{"compound": "Al8 As7 Sb1", "space_group": "No. 5", "method": "r2SCAN", "unit cell dimension a [Å]": 12.83, "length of lattice vector b [Å]": 5.739, "cell parameter along the c axis [Å]": 11.48, "conventional unit cell angle β [degrees]": 116.6}
{"compound": "niggliite (PtSn)", "measured": "a = 4.101, c = 5.441 Å (diffraction)", "method": "r2SCAN", "unit cell dimension a [Å]": 4.141, "cell parameter along the c axis [Å]": 5.482}
{"compound": "Cu3 Sb1 Se4", "space_group": "No. 121", "system": "point defect Si_{Sb}, 1 of 4 replaced", "method": "PBE", "unit cell dimension a [Å]": 5.669, "cell parameter along the c axis [Å]": 11.32, "doped-site bond distance d_avg, averaged over the 4 nearest neighbours [Å]": 2.361, "volumetric strain based on volume per atom [%]": -2.528}
{"compound": "Mo1 S4 Ti1", "space_group": "No. 187", "system": "point defect Sb_{Ti}, 1 of 4 replaced", "method": "r2SCAN+D3(BJ)", "unit cell dimension a [Å]": 3.277, "cell parameter along the c axis [Å]": 12.18, "doped-site bond distance d_avg, averaged over the 6 nearest neighbours [Å]": 2.547, "volumetric strain based on volume per atom [%]": 2.422}
{"compound": "GeSb2SeTe3", "space_group": "R3m", "method": "rev-vdW-DF2", "unit cell dimension a [Å]": 4.218, "cell parameter along the c axis [Å]": 40.74, "calculated density [g/cm3]": 6.172, "average nearest-neighbor distance [Å]": 2.955, "average layer-to-layer distance [Å]": 13.58}
{"compound": "Ge1 N4 Si2", "space_group": "No. 11", "system": "point defect C_{N} (site 2 of 4), 12.5% C doping", "method": "PBE", "unit cell dimension a [Å]": 7.909, "length of lattice vector b [Å]": 3.033, "cell parameter along the c axis [Å]": 7.908, "doped-site bond distance d_avg, averaged over the 3 nearest neighbours [Å]": 1.822, "volumetric strain based on volume per atom [%]": 2.638}
{"compound": "Al1 Ga1 O6 Sc2", "space_group": "No. 146", "system": "point defect Pb_{Sc} (site 1 of 2), 1 of 8 replaced", "method": "PBEsol", "unit cell dimension a [Å]": 5.157, "cell parameter along the c axis [Å]": 13.75, "doped-site bond distance d_avg, averaged over the 6 nearest neighbours [Å]": 2.326, "volumetric strain based on volume per atom [%]": 1.952}
{"compound": "GeSi5", "space_group": "C2/m", "system": "Sb substituting for Si (site 2 of 5), 1 in 30", "method": "PBEsol", "unit cell dimension a [Å]": 14.37, "length of lattice vector b [Å]": 3.882, "cell parameter along the c axis [Å]": 9.247, "doped-site bond distance d_avg, averaged over the 4 nearest neighbours [Å]": 2.582, "volumetric strain based on volume per atom [%]": 1.433}
{"compound": "TaWS2Se2", "space_group": "P3m1", "system": "As substituting for S (next to 3 W), 1 in 8", "method": "PBE+D3(BJ)", "unit cell dimension a [Å]": 3.305, "cell parameter along the c axis [Å]": 12.27, "doped-site bond distance d_avg, averaged over the 3 nearest neighbours [Å]": 2.543, "volumetric strain based on volume per atom [%]": 0.251}
{"compound": "graphite (carbon)", "space_group": "No. 194", "measured": "a = 2.464, c = 6.736 Å (graphite 2H)", "method": "rVV10", "unit cell dimension a [Å]": 2.470, "cell parameter along the c axis [Å]": 6.735}
{"compound": "SnSiGe2", "space_group": "P3m1", "system": "Ga substituting for Si (site 2 of 3), 1 in 9", "method": "PBEsol", "unit cell dimension a [Å]": 4.099, "cell parameter along the c axis [Å]": 20.45, "doped-site bond distance d_avg, averaged over the 4 nearest neighbours [Å]": 2.498, "volumetric strain based on volume per atom [%]": 0.094}
{"compound": "gamma-copper monoiodide", "system": "point defect Br_{I}, 1 of 16 replaced", "method": "r2SCAN", "unit cell dimension a [Å]": 5.998, "doped-site bond distance d_avg, averaged over the 4 nearest neighbours [Å]": 2.510, "volumetric strain based on volume per atom [%]": -1.004}